Simulation summary

vdW-DF2 run on β-Ge3N4 finished: cell length a = 8.272 Å, unit-cell edge length c = 3.176 Å; vs experimental value: a = 8.038, c = 3.074 Å (powder)
DFT-HSE06 run on Mg2Pb (#225) finished: G (polycrystalline average) = 31.5 GPa, orientation-averaged Young's modulus = 75.4 GPa, isotropic transverse contraction ratio = 0.198, second-order elastic constant C11 = 77.7 GPa, second-order elastic constant C12 = 23.5 GPa, second-order elastic constant C13 = 23.5 GPa; vs experimental value: shear modulus 28.3 GPa, Young's modulus 68.2 GPa, Poisson's ratio 0.21, C11 71.7 GPa, C12 22.1 GPa